Simulation summary

Calculations on the (120) surface of orthorhombic CaGeO3 perovskite with r2SCAN meta-GGA yield an E_vac − E_VBM of 6.84 eV.
Calculations on the (0001) surface of Bi2S3 (R-3m) with r2SCAN+rVV10 yield an E_vac − E_VBM of 6.39 eV.
With r2SCAN+rVV10, we obtain for the (0001) surface of β-InSe (P63/mmc) an E_vac − E_VBM of 5.94 eV.
Calculations on the (10-1) surface of HBO2 (P21) with r2SCAN meta-GGA yield an E_vac − E_VBM of 8.51 eV.
Calculations on the (01-12) surface of Cr2Co4O9 (P321, No. 150) with r2SCAN meta-GGA yield an E_vac − E_VBM of 5.40 eV.
Calculations on the (100) surface of RbBaSb (Pnma) with r2SCAN meta-GGA yield an E_vac − E_VBM of 2.41 eV.
Calculations on the (010) surface of Pt2CoK2S4 (C2/m, No. 12) with r2SCAN meta-GGA yield an E_vac − E_VBM of 3.10 eV.
With r2SCAN meta-GGA, we obtain for the (112) surface of Ti2Co2SnSe (P-4m2) (no spin) an E_vac − E_VBM of 4.29 eV.
With r2SCAN meta-GGA, we obtain for the (100) surface of K4ZnSeS2 (P21) an E_vac − E_VBM of 3.08 eV.
Calculations on the (100) surface of Ga2SrBa4Li2P4H2S2 (P21/c, No. 14) with r2SCAN meta-GGA yield an E_vac − E_VBM of 3.69 eV.
With r2SCAN+rVV10, we obtain for the (01-18) surface of Gd2NaCsS4 (R-3m, No. 166) an E_vac − E_VBM of 4.89 eV.
With r2SCAN meta-GGA, we obtain for the (10-13) surface of AlIn2F9 (P321, No. 150) an E_vac − E_VBM of 8.84 eV.
With r2SCAN meta-GGA, we obtain for the (100) surface of Sn3P4 (P-43m) an E_vac − E_VBM of 5.24 eV.
Calculations on the (100) surface of InTaO3 (Fd-3m) with r2SCAN meta-GGA yield an E_vac − E_VBM of 4.83 eV.
Calculations on the (0001) surface of β-GaSe with r2SCAN+rVV10 yield an E_vac − E_VBM of 5.73 eV. As measured, GaSe (P-6m2) has an ionisation energy of 5.4 eV (ultraviolet photoemission in ultrahigh vacuum).
Calculations on the (0001) surface of Zr2MnCl6 (P-3m1, No. 164) with r2SCAN+U+rVV10 yield an E_vac − E_VBM of 4.23 eV.
Calculations on the (100) surface of GaVO2(OH)2 (C2/m) with r2SCAN+rVV10 yield an E_vac − E_VBM of 3.47 eV.
With r2SCAN meta-GGA, we obtain for the (0001) surface of Ag6TeO12 (R-3, No. 148) an E_vac − E_VBM of 7.24 eV.
Calculations on the (100) surface of ScBiS3 (Pnma, No. 62) with r2SCAN meta-GGA yield an E_vac − E_VBM of 6.30 eV.
Calculations on the (11-20) surface of AlSb (P63mc, No. 186) with r2SCAN meta-GGA yield an E_vac − E_VBM of 5.20 eV. Experiment gives AlSb (F-43m) an ionisation energy of 5.2 eV.
Calculations on the (10-12) surface of BaLiSb (P63/mmc, No. 194) with r2SCAN+rVV10 yield an E_vac − E_VBM of 3.48 eV.
Calculations on the (010) surface of InCdAgS3 (Cm, No. 8) with r2SCAN+rVV10 yield an E_vac − E_VBM of 6.06 eV.
Calculations on the (001) surface of Mg2AsI6F (P-1, No. 2) with r2SCAN meta-GGA yield an E_vac − E_VBM of 6.48 eV.
With r2SCAN meta-GGA, we obtain for the (110) surface of Cd2SeS (I-42d, No. 122) an E_vac − E_VBM of 6.11 eV.
Calculations on the (11-24) surface of KAgTe (P63/mmc) with r2SCAN+rVV10 yield an E_vac − E_VBM of 4.32 eV.
Calculations on the (10-10) surface of Rb2Mo2O7 (P-3m1) with r2SCAN meta-GGA yield an E_vac − E_VBM of 6.55 eV.
With r2SCAN+rVV10, we obtain for the (001) surface of CdAgRbTe2 (Pnma, No. 62) an E_vac − E_VBM of 3.74 eV.
With r2SCAN meta-GGA, we obtain for the (10-14) surface of SnBaTe2 (R-3m, No. 166) an E_vac − E_VBM of 4.32 eV.
With r2SCAN+rVV10, we obtain for the (101) surface of Ca2NaSbO (P4/mmm, No. 123) an E_vac − E_VBM of 2.42 eV.
Calculations on the (112) surface of Al2AsP (P-4m2) with r2SCAN meta-GGA yield an E_vac − E_VBM of 5.76 eV.
With r2SCAN+rVV10, we obtain for the (111) surface of antifluorite Li2Te an E_vac − E_VBM of 4.72 eV.
With r2SCAN+rVV10, we obtain for the (100) surface of GeIr2S3 (P21, No. 4) an E_vac − E_VBM of 5.41 eV.